DFT results

[MS-B86bl] Ca2LaS3 (space group P-3m1): volume = 24.5 Å³ per atom
[r2SCAN meta-GGA] SnGeSi4 (space group P3m1): volume = 22.8 Å³ per atom
[MACE-MPA-0 (machine-learned potential)] PMCA Cu2ZnSnSe4: highest zone-centre vibration of the computed cell = 202.7 cm⁻¹
[DFT (PBEsol)] ZrMo2O8 (space group C2/c) (remark: without LO-TO splitting): top optical phonon = 1004 cm⁻¹
[HSE06 hybrid DFT] orthorhombic PbHg4Se5 (space group Imm2): calculated band gap = 1.06 eV
[r2SCAN meta-GGA] tetragonal PdNi2Ga (space group P4/mmm), on the lattice of PdNi2Al (remark: without LO-TO splitting): top optical phonon = 271 cm⁻¹
[rVV10] trigonal Pt5Se6Te4 (space group P3m1), +2.25% uniaxial strain along [11-20]: density of states within about 0.4 eV of the Fermi level = 0.370 states/eV per atom, energy relative to the unstrained cell = 3.816 meV/atom, uniaxial stress, positive in tension = 2.344 GPa
[r2SCAN meta-GGA] cubic Pd2P (space group Fm-3m): density = 8.790 g/cm³, mean distance to the nearest neighbour = 2.464 Å, lattice constant a = 5.690 Å, mean distance from the Pd site to its 4 nearest neighbours = 2.464 Å
[r²SCAN+rVV10] cubic Co2Si (space group Fm-3m): volume = 11.8 Å³ per atom [experimental value: Co2Si (Pnma): volume = 10.89 Å³/atom (diffraction)]
[DFT (PBEsol)] tetragonal TaOsRh2 (space group P4/mmm) (remark: doubtful: differences from other cells or methods may come from unequal k-meshes, smearings or other settings): lowest optical phonon at the zone centre (negative if imaginary) = 129.5 cm⁻¹
[r2SCAN meta-GGA] orthorhombic BiMoN3 (space group Cmcm), -3% biaxial strain in the (001) plane, other dimensions held: energy relative to the unstrained cell = 23.49 meV/atom, mean in-plane stress, positive in tension = -9.681 GPa
[SevenNet-l3i5 (machine-learned potential)] tetragonal Hf4PdHg (space group P4/mmm): volume = 20.7 Å³ per atom
[DD-r²SCANH] monoclinic NaLiH4O2BrI (space group Pm), at 4 GPa: calculated band gap = 6.85 eV
[optB86b-vdW] monoclinic ZrWSe2Te2 (space group P2/m): density of states within about 0.2 eV of the Fermi level = 0.577 states/eV per atom
[PET-OMat-S+D3(BJ) (machine-learned potential)] rhombohedral CdMgSSe (space group R3m), +1.5% biaxial strain in the (0001) plane, other dimensions held: energy relative to the unstrained cell = 4.247 meV/atom, mean in-plane stress, positive in tension = 1.732 GPa
[PET-OMat-S (machine-learned potential)] tetragonal MoZn2Ga (space group P4/mmm): shear modulus (Hill average) = 35.80 GPa, Young's modulus (Hill average) = 97.87 GPa, elastic constant C11 = 147.3 GPa, elastic constant C12 = 133.0 GPa, elastic constant C13 = 108.4 GPa, elastic constant C33 = 127.8 GPa
[r2SCAN meta-GGA] PtAg5 (space group P-6m2): energy of formation = -0.02 eV per atom
[PET-MAD-S 1.6 (machine-learned potential)] cubic CsAg (space group Pm-3m): volume = 42.9 Å³ per atom
[MS2] tetragonal NbZn2Mg (space group P4/mmm): calculated band gap = 0.00 eV
[MACE-MPA-0 (machine-learned potential)] tetragonal Ca2OTe (space group P4/nmm): elastic constant C11 = 65.36 GPa, elastic constant C12 = 90.89 GPa, elastic constant C13 = 9.46 GPa, elastic constant C33 = 77.40 GPa, elastic constant C44 = 15.09 GPa
[mBEEF] WC-type ZrTe, +0.8% biaxial strain in the (10-10) plane: calculated band gap = 0.00 eV
[r2SCAN meta-GGA] Mo2RuCu (space group Fm-3m): energy of formation = 0.45 eV per atom
[MACE-MPA-0 (machine-learned potential)] tetragonal HfZr2Ru3 (space group P4/mmm): elastic constant C44 = 62.31 GPa, Poisson's ratio (Hill average) = 0.323, longitudinal speed of sound in a polycrystal = 5.307 km/s, transverse speed of sound in a polycrystal = 2.716 km/s, elastic Debye temperature = 349.4 K
[optB88-vdW] monoclinic Sc2VC2 (space group C2/c): density of states within about 0.2 eV of the Fermi level = 0.550 states/eV per atom